DFT results

We ran HSE on monoclinic ordered Zr0.5Ti0.5Cl4 (P2, No. 3) and found that its calculated E_gap is 3.69 eV.
We ran PBE+D3 on an O-for-N substitution (ON) (next to 3 Mg and 1 Sn) in rhombohedral magnesium tin nitride (MgSnN2) (R3m, No. 160) (1/14 substitution) (remark: doubtful: it includes the strain energy of another functional's geometry) and found that its ΔE_sub is -3.18 eV.
We ran PBE+D3(BJ) on a 2D slab of trigonal ZrAsBr (P3m1, No. 156) (3-layer) (remark: doubtful) and found that its reciprocal of the direction-averaged inverse hole effective mass is 0.891 m_e.
When monoclinic ZrVNi4 (C2/m, No. 12) is calculated with PET-OMat-S (machine-learned potential), the heat of formation is -0.28 eV per atom.
When a Ge-for-Ga substitution (GeGa) in orthorhombic ordered Ga0.5Al0.5N (Pmc21, No. 26) (1/8 substitution) is calculated with GGA-PBE, the a-axis length is 3.186 angstrom, the unit-cell parameter b is 5.500 angstrom, the cell parameter along the c axis is 5.174 angstrom, the average nearest-neighbor distance at the 4-coordinate dopant site is 1.948 angstrom and the relative change in volume per atom is 1.266 %.
We ran PBE+D3(BJ) on I substituting for S (next to 3 Mo) in W3MoS2Se6 (P3m1) (1 in 6) (remark: doubtful) and found that its calculated largest gap near EF is 0.455 eV.
When a S-for-I substitution (SI) in tetragonal silver(I) iodide (AgI) (I4/mmm, No. 139) (-0.8% (001) epitaxial strain, dopant fraction 1/16) is calculated with GGA-PBEsol, the ΔE_sub is 1.07 eV.
We ran HSE06@PBE on the monoclinic KO3Cl (010) surface (11.2 Å slab) and found that its EA is 0.90 eV.
We ran PET-OMat-S (machine-learned potential) on rhombohedral bismuth and found that its atomic volume is 36.7 Å³/atom. Experiment gives Bi (R-3m) a volume of 35.38 Å³/atom (diffraction).
When Th2Cu (I4/mcm) is calculated with r²SCAN, the mass density is 11.49 g/cm^3, the average nearest-neighbor distance ⟨dNN⟩ is 3.011 angstrom and the mean separation ⟨d⟩ between copper and its 10 closest neighbors is 3.045 angstrom.
When an As-for-Te substitution (AsTe) (site 5 of 5) in monoclinic ordered Hg0.8Zn0.2Te (Cm, No. 8) (1/15 substitution) is calculated with GGA-PBE, the a-axis length is 7.996 angstrom, the unit-cell parameter b is 4.620 angstrom, the cell parameter along the c axis is 19.03 angstrom, the average nearest-neighbor distance at the 4-coordinate dopant site is 2.612 angstrom and the relative change in volume per atom is -1.767 %.
When cubic tricobalt tetroxide is calculated with GGA-PBE, the a-axis length is 8.115 angstrom. Experiment gives Co3O4 (Fd-3m) a = 8.084 Å (spinel).
We ran GGA-PBE on neutral interstitial O (O_i) in rhombohedral InCu3O2 (R-3m, No. 166) (supercell of 24 atoms) and found that its N(E) within ~0.4 eV of EF is 0.211 states/eV per atom.
When a neutral Si-on-C antisite (SiC) (next to 1 Hf and 3 Si) in hexagonal HfSiC2 (P63mc, No. 186) (32-atom cell, μi = μi(pure element)) is calculated with MACE-MPA-0 (machine-learned potential) (remark: doubtful: it relaxed to a cell whose proportions differ from the given one's by over 8%), the energy of formation is 0.63 eV.
When cubic ordered Mg0.5Cd0.5In2O4 (F-43m, No. 216) is calculated with MS2, the calculated largest gap near EF is 1.638 eV and the calculated energy separation between the highest filled and lowest empty states is 1.638 eV.
We ran PBE+D3(BJ) on the rhombohedral aluminium carbide (11-20) surface (8.3 Å slab) and found that its E_vac − E_VBM is 4.76 eV.
When Cl substituting for O in calcite CaCO3 (R-3c) (1 in 24) is calculated with r²SCAN, the a-axis length is 5.090 angstrom, the cell parameter along the c axis is 17.22 angstrom, the mean dopant–nearest-neighbour distance is 2.406 angstrom and the relative change in volume per atom is 4.260 %.
We ran r2SCAN+D3(BJ) on a Bi-for-Se substitution (BiSe) (site 3 of 4) in trigonal ordered Hf0.5Zr0.25Ti0.25Se2 (P-3m1, No. 164) (3.12% Bi-doped) and found that its N(E) within ~0.4 eV of EF is 0.201 states/eV per atom.
We ran LDA on a 2D slab of rhombohedral InSbTe3 (R3m, No. 160) (3-layer) (remark: doubtful) and found that its WF is 5.32 eV.
We ran BLYP on the orthorhombic Cu2NiSn (001) surface (Cmcm, No. 63) (8.7 Å slab) (remark: doubtful: it includes the strain energy of another functional's geometry) and found that its γ_surf is 0.64 J/m².
We ran PW91 on the zinc-blende Si0.5Ge0.5 (110) surface (F-43m, No. 216) (H-terminated 6.0 Å slab) (remark: doubtful: it includes the strain energy of another functional's geometry) and found that its surface formation energy with respect to the bulk and H2 molecules is 0.100 J/m².
When orthorhombic ordered Hf0.25Zr0.75Al3 (Amm2, No. 38) is calculated with SCAN, the N(E) within ~0.4 eV of EF is 0.276 states/eV per atom.
When trigonal TiOsP (P31m, No. 157) is calculated with SCAN, the N(E) within ~0.4 eV of EF is 0.548 states/eV per atom.
When a 2D slab of rhombohedral FeBiSbTe4 (R3m, No. 160) (2-layer) is calculated with rev-vdW-DF2, the N(E) within ~0.2 eV of EF is 0.754 states/eV per atom, the electron spin polarization in an energy window around EF is -53.95 % and the maximum site-projected spin moment is 3.067 Bohr magnetons.
When a (110) thin film of tungsten (W) (around 11 angstroms thick, outermost tungsten swapped out for titanium) is calculated with GGA-PBEsol, the average nearest-neighbor distance ⟨dNN⟩ is 2.692 angstrom, the vertical distance between the top and bottom atoms is 8.780 angstrom and the minimum distance d_min from a substitution site to any atom in the rest of the slab is 2.685 angstrom.
When L10 PdHg is calculated with LDA, the a-axis length is 2.987 angstrom, the cell parameter along the c axis is 3.700 angstrom, the mass density is 15.45 g/cm^3, the average nearest-neighbor distance ⟨dNN⟩ is 2.808 angstrom and the minimum interatomic distance is 2.808 angstrom. Experimentally, it has a = 3.02, c = 3.706 Å (potarite, tetragonal) and a density of 14.88 g/cm³ (potarite).
We ran GGA-PBE on the (100) surface of WMo2Ni2 (C2/m) (7.9 Å film) and found that its average nearest-neighbor distance ⟨dNN⟩ is 2.558 angstrom, its height difference between the highest and lowest nuclei in the film is 6.572 angstrom and its minimum interatomic distance is 2.545 angstrom.
When the tetragonal LaPd2Sb2 (100) surface (P4/nmm, No. 129) (7.0 Å slab) is calculated with LDA (remark: doubtful), the N(E) within ~0.2 eV of EF is 0.543 states/eV per atom.
We ran GGA-PBE on A7 antimony (remark: doubtful) and found that its N(E) within ~0.2 eV of EF is 0.085 states/eV per atom.
When ferroelectric LiTaO3 (R3c) is calculated with GGA-PBE, the atomic volume is 10.9 Å³/atom. In the lab, it shows a volume of 10.57 Å³/atom (293 K, diffraction).
When trigonal zirconium ditelluride (ZrTe2) (P-3m1, No. 164) is calculated with PBE+D3(BJ), the atomic volume is 28.4 Å³/atom.
We ran GGA-PBEsol on the trigonal AuNiPdSn (11-20) surface (P3m1, No. 156) (8.0 Å slab) and found that its γ_surf is 1.18 J/m².